Computed values

Task: estimate the SevenNet-l3i5 (machine-learned potential) result for InAl5As3Sb3 (P3m1).
Answer: volume 28 Å³/atom

Q: What does BEEF-vdW give for Ru₄NiPdAl₄ (Amm2)?
A: The volume is 14 Å³/atom.

Q: What does PET-MAD-S 1.6 (machine-learned potential) give for BaCu2Al (R-3m) (+2.25% uniaxial strain along [0001])?
A: The volume is 23 Å³/atom.

Q: What does HSE03 give for CuAg2C3N3S3 (Cm)?
A: The volume is 22 Å³/atom.

Task: estimate the PET-MAD-S 1.6+D3(BJ) (machine-learned potential) result for LiBa₂CuP₂ (P-6m2).
Answer: volume 24 Å³/atom

Task: estimate the r2SCAN+SOC result for YCu₄Ga₂ (I4/mmm).
Answer: volume 15 Å³/atom

Q: What does SevenNet-l3i5 (machine-learned potential) give for 10H-SiC (P3m1) (+0.5% uniaxial strain along [0001])?
A: The volume is 11 Å³/atom.
In the lab, unstrained SiC (P3m1) shows a volume of 10.34 Å³/atom (diffraction).

Q: What does LDA give for CdZn₃O₄ (P-4m2)?
A: The volume is 12 Å³/atom.

Task: estimate the PBEsol0 result for Au₂O₃ (Fdd2).
Answer: volume 13 Å³/atom
Measurements on Au2O3 (Fdd2) find a volume of 12.95 Å³/atom (diffraction).

Task: estimate the HSE06 result for fluorite-type PtGa₂ (+2% uniaxial strain along [001]).
Answer: volume 18 Å³/atom
In the lab, unstrained PtGa2 (Fm-3m) shows a volume of 17.21 Å³/atom (diffraction).

Task: estimate the HSE03 result for SrH2PbO2Cl2 (Cm).
Answer: volume 18 Å³/atom

Task: estimate the HSE12s result for InGa₂B₂P₅ (R3m).
Answer: volume 18 Å³/atom